Simulation summary

Mn2FeSi (space group Pmmm) was studied in GGA-PBEsol (remark: doubtful), where its formation energy equals -0.4 eV/atom.

MgTl₂SiTe₄ (space group I4̄2m, tetragonal) was studied in PET-OMat-S (machine-learned potential), where its volume equals 33 Å³/atom.

Within optB86b-vdW, ruthenium diselenide (RuSe₂) (space group C2/m, monoclinic) (shear strain of +3.6% between the [001] and [010] directions) (remark: doubtful: the gap is so narrow that the bands may be crossed or inverted) is found to have a calculated band gap of 0.1 eV. In experiments on unstrained RuSe2 (Pa-3), the optical gap is 1.0 eV (298 K).

Within GGA-PBEsol, Sr₃CaGe₄ (space group Cm, monoclinic) is found to have a volume of 27 Å³/atom.

Within PBEsol+D3(BJ)+SOC, AlB₂P₂As (space group I4̄m2, tetragonal) ((100) plane strained biaxially by +3%, remaining dimensions unchanged) is found to have a calculated smallest direct gap of 0.581 eV.

AlIn₃P₃Sb (space group Pm, monoclinic) (uniaxially strained by +2.4% along [100], zero transverse strain) was studied in r²SCAN, where its mean distance to the nearest neighbour equals 2.528 Å, its shortest distance from In to its first shell of neighbours equals 2.576 Å and its longest distance from In to its first shell of neighbours equals 2.811 Å.

Within HSE, InGa2BN4 (space group R3m) is found to have a formation energy of -0.2 eV/atom.

Within PET-OMat-S (machine-learned potential), PdIn3 (space group Cmcm) is found to have a volume of 25 Å³/atom.

MgYScHfO₆ (space group R3, rhombohedral) was studied in GGA-PBEsol, where its shear modulus (Hill average) equals 72.38 GPa, its Young's modulus (Hill average) equals 187.4 GPa, its elastic constant C11 equals 278.0 GPa, its elastic constant C12 equals 135.9 GPa, its elastic constant C13 equals 87.52 GPa and its elastic constant C33 equals 216.1 GPa.

Within LDA, Ti₇TaC₄ (space group R3m, rhombohedral) is found to have a calculated band gap of 0.0 eV.

V₂MoAl (space group Immm, orthorhombic) was studied in HSE (remark: doubtful: it relaxed to a cell whose proportions differ from the given one's by over 8%), where its calculated band gap equals 0.0 eV.

Within HSE, Ga₄SbAs₃ (space group P4̄3m, cubic) is found to have a volume of 24 Å³/atom.

Within HSE, MgZn4Se3Te2 (space group R3m) is found to have a calculated band gap of 1.6 eV.

Cd₂Gd₂NiPtGe₄ (space group C222, orthorhombic) was studied in PBEsol+U (remark: doubtful: it includes the strain energy of another functional's geometry), where its energy of mixing from CdGdPtGe2 and CdGdNiGe2 in the I-4m2 structure equals -4.218 meV/atom.

Within rVV10, In2Bi2Te5 (space group P-3m1) is found to have a formation energy of -0.2 eV/atom.

Within GGA-PBEsol, Zn₅S₂SeTe₂ (space group Cm, monoclinic) ((001) plane strained biaxially by -2%) is found to have a lowest optical phonon at the zone centre (negative if imaginary) of 45.98 cm⁻¹.

InGa₃As₂Sb₂ (space group R3m, rhombohedral) ((112̄0) plane strained biaxially by +3%) was studied in r²SCAN, where its energy relative to the unstrained cell equals 17.28 meV/atom and its mean in-plane stress, positive in tension equals 3.222 GPa.

Within r2SCAN+rVV10, Ba₂LaRuO₆ (space group P1̄, triclinic) (remark: not the ground state) is found to have a largest spin moment on one atom of 1.812 μB. Measurements on Ba2LaRuO6 (P-1) find an ordered moment of 1.96 μB (powder, for Ru, neutron diffraction).

Within MS-PBEl, CaPt₃B₂ (space group P6/mmm, hexagonal) is found to have a calculated band gap of 0.0 eV.

Ag₂Ni₅ (space group I4/mmm, tetragonal) was studied in EAM (force field) (remark: without LO-TO splitting), where its highest zone-center phonon equals 281 cm-1.

Nb5Pt (space group Cmmm) was studied in GGA-PBEsol, where its volume equals 17 Å³/atom.

Mg₃Nb₂O₈ (space group C2/m, monoclinic) ([001] axis strained uniaxially by -4.5%) was studied in HSE, where its calculated smallest direct gap equals 6.138 eV, its energy relative to the unstrained cell equals 11.61 meV/atom and its uniaxial stress, positive in tension equals -6.846 GPa.

Lu₃Ni₂O₆ (space group I4/mmm, tetragonal) was studied in r²SCAN, where its volume equals 11 Å³/atom.

Within r2SCAN+D3(BJ), NbTi₂Se₆ (space group R3̄, rhombohedral) is found to have a formation energy of -1.2 eV/atom.

Within MACE-MPA-0 (machine-learned potential), Ba₂ScAuO₄ (space group P4/mmm, tetragonal) is found to have a lowest optical phonon at the zone centre (negative if imaginary) of 60.61 cm⁻¹.

V₆IrAl (space group Pm3̄, cubic) was studied in GGA-PBEsol, where its Poisson's ratio (Hill average) equals 0.297, its longitudinal speed of sound in a polycrystal equals 6.535 km/s, its transverse speed of sound in a polycrystal equals 3.511 km/s and its elastic Debye temperature equals 493.3 K.

TaWCo₄ (space group Cmmm, orthorhombic) (constrained to the TaWMo₄ lattice) was studied in PET-OMat-S (machine-learned potential) (remark: without LO-TO splitting), where its highest zone-center phonon equals 179 cm-1.

Zr₂N (space group R3̄m, rhombohedral) was studied in TPSS, where its formation energy equals -1.3 eV/atom.

Within LDA, BaTaNbO₆ (space group Cm, monoclinic) is found to have a volume of 15 Å³/atom.

Within B1WC, Cs2Na2Mg4SbAs3 (space group I4mm) (-3.6% biaxial strain in the (001) plane) is found to have a calculated smallest direct gap of 1.577 eV.

Ga₄AlP₃As₂ (space group R3m, rhombohedral) ((101̄0) plane strained biaxially by -1.5%) was studied in GGA-PBEsol (remark: doubtful), where its mean electronic relative permittivity equals 10.91 and its long-wavelength refractive index (mean over directions) equals 3.303.

Within GGA-PBEsol, Cu₂Al₂Te₃S (space group C2, monoclinic) is found to have a formation energy of -0.4 eV/atom.